SnBaO₃ [R32] | PBE+D3 | calculated bandgap energy 1.1 eV; vs measured: SnBaO3 (cubic perovskite, Pm-3m): band gap 2.97 eV (single crystal, 300 K, STEM-EELS)
WZ AlAs, +3% biaxial strain in the (0001) plane | PBE0 | calculated bandgap energy 2.5 eV; vs measured: unstrained AlAs (F-43m): band gap 2.23 eV (4 K)
Sr2HfZrN4 [C2/m], +4.5% uniaxial strain along [100] | HSE06@PBE | calculated bandgap energy 1.2 eV
2H-WSSe [P63mc] | optB88-vdW | calculated bandgap energy 1.0 eV; vs measured: WSSe (P3m1): optical gap 1.89 eV (film, 1 layer, 4 K, reflectance contrast and photoluminescence)
TiHf₂O₆ [Immm], on the lattice of Hf2ZrO6 | DFT (r2SCAN) | calculated bandgap energy 1.9 eV
ZnCdO₂ [Cm], at 12 GPa | DFT-PBEsol (remark: doubtful: the gap is so narrow that the bands may be crossed or inverted) | calculated bandgap energy 0.0 eV
Al₂GaYO₆ [R32], R32 order with 100% unlike pairs | DFT (r2SCAN) | calculated bandgap energy 3.4 eV
Ga₂AlP₂As [I4̄m2] | DFT-PBE | calculated bandgap energy 1.2 eV
SnMgO₂ [P4mm] | HSE06@PBE | calculated bandgap energy 2.8 eV
Mg₂STe [P3m1] | HSE06+D3(BJ) | calculated bandgap energy 2.5 eV
Ir₃Ru₇ [P3m1], +2.25% shear strain between [11-20] and [1-100] | DFT-PBEsol | calculated bandgap energy 0.0 eV
TaPb₃PO₈ [R3m] | vdW-DF-cx | calculated bandgap energy 2.7 eV
TiZrO₄ [Cm] | DFT (LDA) | calculated bandgap energy 2.5 eV; vs measured: TiZrO4 (alloy, Pbcn): band gap 3.65 eV (diffuse reflectance at room temperature)
InBiSe₃, 2D form | hybrid DFT (HSE06) | calculated bandgap energy 1.9 eV
V₂Ti₃Si₃ [P6₃/mcm], -1.5% biaxial strain in the (10-10) plane | DFT (r2SCAN) | calculated bandgap energy 0.0 eV
cubic ZrBaO₃, -2.4% uniaxial strain along [110] | GW (G0W0 from PBE) | calculated bandgap energy 4.5 eV; vs measured: unstrained ZrBaO3 (cubic perovskite, Pm-3m): band gap 5.33 eV